Li2BiSe2Br (P-3m1)
functional: DFT-PBEsol
calculated minimum direct band gap: 1.41 eV

antifluorite potassium selenide
functional: r2SCAN+rVV10
calculated minimum direct band gap: 2.64 eV

hexagonal aluminum nitride (AlN) (No. 194)
functional: hybrid DFT (HSE06)
calculated minimum direct band gap: 6.78 eV
theoretical density: 4.07 g/cm^3
ΔE vs. competing phases: 319 meV atom⁻¹
measured: AlN (F-43m): smallest direct gap = 5.93 eV (film, spectroscopic ellipsometry); AlN (hexagonal, P63mc): density = 3.255 g/cm³ (298 K)

monoclinic Bi2TeO6 (No. 14)
functional: hybrid DFT (HSE06)
calculated minimum direct band gap: 3.13 eV
calculated energy gap including spin-orbit interaction: 3.01 eV

orthorhombic chromium sulfur bromide (CrSBr) (No. 59)
functional: r2SCAN+rVV10
calculated minimum direct band gap: 0.91 eV
measured: optical gap = 1.34 eV (295 K, exciton resonance from polarised reflectance)

rhombohedral Li4AuN (lithium gold nitride) (No. 166)
functional: hybrid DFT (HSE06)
calculated minimum direct band gap: 0.55 eV

orthorhombic CaClF3 (No. 38)
functional: hybrid DFT (HSE06)
calculated minimum direct band gap: 4.47 eV

orthorhombic Cs2CuNbTe4 (cesium copper niobium telluride) (No. 70)
functional: hybrid DFT (HSE06)
calculated minimum direct band gap: 1.94 eV
calculated energy gap including spin-orbit interaction: 1.75 eV